Calculated properties

- baddeleyite-type TiO2: DD-r2SCANH theoretical maximum bandgap in the neighbourhood of the Fermi energy 4.064 eV, theoretical E_LUMO − E_HOMO 4.064 eV; vs expt.: TiO2 (phase not stated): band gap = 3.2 eV (bulk)
- ordered ZrSe1.5Te0.5 (C2/m), neutral vacant tellurium site, 36-site supercell: HSE06+D3(BJ) theoretical maximum bandgap in the neighbourhood of the Fermi energy 0.776 eV, theoretical E_LUMO − E_HOMO 0.000 eV
- ZnGa2Se4 (P-42m), Bi substituting for Se, 1 in 16: GW (G0W0@r2SCAN) theoretical maximum bandgap in the neighbourhood of the Fermi energy 0.761 eV, theoretical E_LUMO − E_HOMO 0.761 eV; vs expt.: undoped ZnGa2Se4 (phase not stated): band gap = 2.2 eV (298 K, approximate)
- KCuS (P63/mmc), neutral vacant sulfur site, 24-site supercell: HSE06 hybrid DFT theoretical maximum bandgap in the neighbourhood of the Fermi energy 1.888 eV, theoretical E_LUMO − E_HOMO 1.888 eV
- K2PbSSe (P-1), Te substituting for Se, 1 in 6: r2SCAN meta-GGA theoretical maximum bandgap in the neighbourhood of the Fermi energy 1.454 eV, theoretical E_LUMO − E_HOMO 1.454 eV
- Ba6Ni5O15 (R32): B3LYP theoretical maximum bandgap in the neighbourhood of the Fermi energy 2.615 eV, theoretical E_LUMO − E_HOMO 2.615 eV, largest on-site spin moment 1.651 Bohr magnetons
- orthorhombic CaGeO3 perovskite, erbium substituting for calcium, 1 out of 8: DFT (PBEsol) theoretical maximum bandgap in the neighbourhood of the Fermi energy 1.208 eV, theoretical E_LUMO − E_HOMO 0.000 eV
- tetradymite-type Sb2SeTe2: r2SCAN+D3(BJ)-ATM theoretical maximum bandgap in the neighbourhood of the Fermi energy 0.248 eV, theoretical E_LUMO − E_HOMO 0.248 eV; vs expt.: band gap = 0.34 eV (296 K, optical transmission)
- Mg3HgZn4Te8 (P3m1): HISS theoretical maximum bandgap in the neighbourhood of the Fermi energy 1.760 eV, theoretical E_LUMO − E_HOMO 1.760 eV
- wurtzite-stannite Cu2ZnGeS4 (Pmn21), W substituting for Ge, 1 in 4: HSE12s theoretical maximum bandgap in the neighbourhood of the Fermi energy 1.559 eV, theoretical E_LUMO − E_HOMO 1.559 eV, net spin magnetic moment per cell 2 Bohr magnetons, largest on-site spin moment 1.200 Bohr magnetons; vs expt.: undoped Cu2ZnGeS4 (orthorhombic, Pmn21): band gap = 2.04 eV
- BeP2 (C2/c), Ir substituting for P (site 1 of 5), 1 in 16: DD-RSH-CAM theoretical maximum bandgap in the neighbourhood of the Fermi energy 1.507 eV, theoretical E_LUMO − E_HOMO 1.507 eV
- CsHO (Pnma): AM05 theoretical maximum bandgap in the neighbourhood of the Fermi energy 3.708 eV, theoretical E_LUMO − E_HOMO 3.708 eV
- KBrF6 (R-3m), rubidium substituting for potassium, 1 out of 8: r2SCAN+D3(BJ) theoretical maximum bandgap in the neighbourhood of the Fermi energy 4.095 eV, theoretical E_LUMO − E_HOMO 4.095 eV
- H3OBr (R3m), nitrogen substituting for oxygen, 1 out of 9: MVS theoretical maximum bandgap in the neighbourhood of the Fermi energy 4.682 eV, theoretical E_LUMO − E_HOMO 0.998 eV
- CaCdI4 (C2/m), neutral O interstitial, 36-atom cell: HSE06+SOC theoretical maximum bandgap in the neighbourhood of the Fermi energy 2.806 eV, theoretical E_LUMO − E_HOMO 2.806 eV
- Sn3Bi12S19Cl2 (Cm), middle pair: r2SCAN+rVV10 (remark: doubtful) theoretical maximum bandgap in the neighbourhood of the Fermi energy 0.851 eV